Computed values

At the PBE level, the (11-20) surface of ScAlO3 (space group R3c) (5.1 Å film) shows a computed band gap of 3.83 eV.
According to HSEsol, a slab cut parallel to the (100) plane of CaBGeP (≈8-Å-thick layer with the outermost Ge substituted by Pb, indices in the ordered crystal's lattice basis) has a computed band gap of 0.00 eV.
At the r2SCAN level, Ba2SrCaTi4O12 (space group I4/mmm) shows a computed band gap of 2.12 eV.
At the r2SCAN level, the (010) facet of TaW6 (space group Fmmm) (6.7 Å slab) shows a computed band gap of 0.00 eV.
At the LDA level, Sn2Ge4Te3Se3 (space group Cm) shows a computed band gap of 0.19 eV.
At the HSE06@PBE level, Sb2S3 (antimony trisulfide) (space group C2/m) shows a computed band gap of 1.40 eV. Experimentally, Sb2S3 (antimonite, Pnma) has a band gap of 1.7 eV.
According to PBEsol, the (10-10) facet of VN (vanadium nitride) (space group P63/mmc) (9.5 Å slab) has a computed band gap of 0.00 eV. As measured, bulk VN (NaCl type, Fm-3m) has a band gap of 0 eV (a metal, no gap).
According to LDA, HfSTe (space group P3m1) has a computed band gap of 0.00 eV.
At the PBE level, NbWSe4 (space group Cm) shows a computed band gap of 0.00 eV.
At the HSE06@PBE level, the (010) facet of InAlGa2S6 (space group Cm) (5.5 Å slab) shows a computed band gap of 2.73 eV.
According to PW91, the (110) facet of LaNiSi (space group I41md) (7.4 Å slab) has a computed band gap of 0.00 eV. In experiments on bulk LaNiSi (I41md), the band gap is 0 eV (a metal, no gap).
At the WC level, the (0001) facet of hexagonal germanium dioxide (9.5 Å slab) shows a computed band gap of 3.64 eV. In the lab, bulk GeO2 (hexagonal, quartz type, P3121) shows a band gap of 6.6 eV.
At the LDA level, tetragonal perovskite strontium zirconate shows a computed band gap of 3.61 eV.
At the PBEsol level, the (110) surface of SnGeO4 (space group I41md) (9.2 Å film) shows a computed band gap of 1.72 eV.
At the LDA level, SnGeS2 (space group P21/m) shows a computed band gap of 0.73 eV.
According to HSE06@PBE, beta-indium monoselenide has a computed band gap of 1.07 eV. When it is measured, the band gap is 1.34 eV (12 K, photoluminescence).
At the PBE+D4 level, BAlAsBi (space group R3m) shows a computed band gap of 0.26 eV.
According to PBE, the (010) facet of In3PSb2 (space group Imm2) (20.1 Å slab) has a computed band gap of 0.22 eV.
At the HSE06@PBE level, a free-standing 2D crystal of Sn2S3Se (space group Cm) (layer count 3) shows a computed band gap of 1.60 eV.
At the HSE06@PBE level, Al2B3As5 (space group Cm) shows a computed band gap of 1.22 eV.
At the PBEsol level, the (110) surface of AlSb (space group F-43m) (8.7 Å film) shows a computed band gap of 0.66 eV. When bulk AlSb (sphalerite, F-43m) is measured, the band gap is 1.58 eV (300 K, indirect).
At the HSE03 level, a free-standing 2D crystal of tetradymite-type Sb2SeTe2 (layer count 3) shows a computed band gap of 0.38 eV. Experiment gives bulk Sb2SeTe2 (R-3m) a band gap of 0.34 eV (296 K, optical transmission).
At the PBE level, the (010) facet of MoAl2 (space group Cmmm) (6.1 Å slab) shows a computed band gap of 0.00 eV. Measurements on bulk MoAl2 (phase not stated) find a band gap of 0 eV (metallic, no gap).
According to PBEsol, Al4As3Sb (space group Pmm2) has a computed band gap of 0.73 eV.